Calculated properties

| compound | space group | case | method | atomic volume [Å³/atom] | experiment |
|---|---|---|---|---|---|
| Ba2OI2 | Ibam, No. 72 | - | PBE | 37.6 | - |
| KScF4 | I-4m2 | - | PET-MAD-S 1.6 (machine-learned potential) | 16.1 | KScF4 (C2/m): volume 16.71 Å³/atom (293 K, diffraction) |
| GeSi2O6 | C2, No. 5 | under biaxial strain of +2% in the (001) plane | PET-OMat-S (machine-learned potential) | 14.1 | - |
| KNaTa2S6 | P4/mmm | at 4 GPa | PET-OMat-S (machine-learned potential) | 21.8 | - |
| HfZr2CN2 | C2/m, No. 12 | under biaxial strain of +0.5% in the (001) plane | PBEsol | 12.0 | - |
| TaMoS3Se | P3m1, No. 156 | - | PBE+D3(BJ) | 18.7 | - |
| ScMnGe2Si | Cmmm, No. 65 | - | PBE | 17.2 | - |
| Pt2SSe3 | Cm, No. 8 | under biaxial strain of +1.6% in the (100) plane | PBE+D3(BJ) | 19.3 | - |